KBe4P3 (P4/mmm, No. 123) | HSE06 | theoretical minimum direct band gap 1.65 eV
NiTi2S4 (C2/m, No. 12) | r2SCAN+rVV10 | total magnetic moment per atom 0.03 Bohr magnetons per atom
Na2HfBr6 (R-3, No. 148) | DD-RSH-CAM with spin-orbit coupling | theoretical E_g^dir − E_g (DD-RSH-CAM) 0.08 eV
Hf4NS (P6_3/mmc, No. 194), compare: mixture | PBEsol | V_0 (PBEsol) 16.92 Å^3/atom | formation energy calculated with the PBEsol functional -1.193 eV atom⁻¹
rock-salt TlCl, (100) slab | HSE06, with the vacuum from r2SCAN+rVV10 | IP_HSE06 5.49 eV | HSE06 electron affinity of the most stable surface 2.48 eV
CsGdTe4 (P4/nbm) | r2SCAN+rVV10 | cell volume per atom 37.2 Å^3/atom
ReMn2Os5 (Amm2) | r²SCAN | total magnetic moment per atom 0.36 Bohr magnetons per atom
beryllium-doped GaAs with a dopant concentration of 10^20.58 cm⁻³, grown at 900 °C and anion share 0.6 | HSE (33% exact exchange) defect energies in mass action (remark: in holes, at the solubility limit) | log10 of the doping limit in cm⁻³ 20.11
EuIr2B2 (I4/mmm, No. 139) | PBE | formation energy from the elements -0.60 eV atom⁻¹
ordered Mg0.75Zn0.25O (Pm-3m, No. 221) | r²SCAN | theoretical energy band gap 3.05 eV
Ca3Mg4Ge4 (Immm, No. 71), (011) slab | r²SCAN | electron work function 3.20 eV
TiRe4OsN2 (P-6m2) | r²SCAN | cell volume per atom 12.1 Å^3/atom
tetragonal CsPb2Cl5 | r²SCAN | cell volume per atom 31.2 Å^3/atom [experiment: volume = 30.19 Å³/atom (223 K, diffraction)]
RbNaS (P4/nmm, No. 129) | r2SCAN+rVV10 | cell volume per atom 27.2 Å^3/atom [experiment: volume = 27.78 Å³/atom (diffraction)]
ZnAl2S4 (P2_1, No. 4) | r²SCAN | calculated density 2.78 g cm⁻³ | energy relative to competing phases 58 meV atom⁻¹ | atomisation energy per atom 4.07 eV atom⁻¹ [experiment: ZnAl2S4 (wurtzite, P63mc): density = 2.65 g/cm³ (experimental density)]
CaAl2Ge2 (P-3m1, No. 164) | PBE | cell volume per atom 21.9 Å^3/atom [experiment: volume = 21.68 Å³/atom (293 K, diffraction)]
Be2ThN2 (P-3m1, No. 164) | r²SCAN | K_0 190 GPa
Al Σ5(210) GB + Ca + Cu | PBE | specific grain-boundary energy -0.290 J/m² | ideal work of separation 1.73 J/m² | E_seg -0.921 eV per solute
Si: silicon with 1 Cu, 1 Si and 2 H added, in charge state +1, structure d75f46 | PBEsol | energy relative to the starting structure -0.52 eV
I-Cu2WSe4 | HSE06 | theoretical minimum direct band gap 2.08 eV
wurtzite BeSe (P63mc) | HSE06 | theoretical minimum direct band gap 4.98 eV | theoretical band gap with SOC 3.96 eV [experiment: BeSe (F-43m): band gap = 4.2 eV; BeSe (zincblende, F-43m): smallest direct gap = 5.5 eV (direct gap at zone centre)]
SbB3O6 (C2, No. 5) | r2SCAN with spin-orbit coupling | r2SCAN spin splitting at the valence band maximum 10 meV | valence-band-edge Rashba constant calculated with r²SCAN 0.12 eV Å | uniaxial share of the spin texture around the valence band maximum, calculated with r2SCAN 100 % | overall single-axis fraction of the VBM spin texture (r2SCAN) 100 % | r²SCAN spin-splitting energy ΔE at the CBM 17 meV
In3TaS4 (I-43m, No. 217), (100) slab | r2SCAN+rVV10 | semilocal ionization energy 6.29 eV | χ (semilocal DFT) 4.10 eV
corundum-type Ti2O3, (01-12) slab | learned potential, on a structure that it relaxed and DFT didn't | ML-potential ΔE_ads(OH) on the ML-relaxed, not DFT-relaxed, structure -1.18 eV
Cu2Si2S5 (C2) | HSE06 | theoretical minimum direct band gap 3.37 eV
Ca2ZnSi2O7 (P-42_1m, No. 113), (101) slab | r²SCAN | E_surf 0.94 J/m²
Ta2Sn2C (P-3m1) | PBEsol | cell volume per atom 18.1 Å^3/atom
hole in corundum-structured Al2O3 under strains of −1% and −1% | HSE with exact exchange tuned to Koopmans' condition for each design | carrier self-trapping energy (E_st) 0.692 eV | hopping energy barrier ΔE_hop 0.124 eV | optical trap depth E_opt 2.49 eV | residual energy after hole removal 0.000 eV
Be2PoTe (P3m1) | r2SCAN+rVV10 | formation energy from the elements -0.28 eV atom⁻¹
PtGeS (Pca2_1, No. 29), spin polarization neglected | r2SCAN+rVV10 | calculated density 9.79 g cm⁻³ | atomisation energy per atom 5.11 eV atom⁻¹
YbMgNi4 (F-43m, No. 216) | r2SCAN+rVV10 | highest magnetic moment on any atom 0.35 μ_B | magnetization 0.21 T | abs((N_↑ − N_↓)/(N_↑ + N_↓)) at E_F 71 % | energetic preference for ferromagnetism over the lowest-lying alternative ordering 3 meV per magnetic atom
TlHf5N4 (R-3m, No. 166) | r²SCAN | cell volume per atom 13.7 Å^3/atom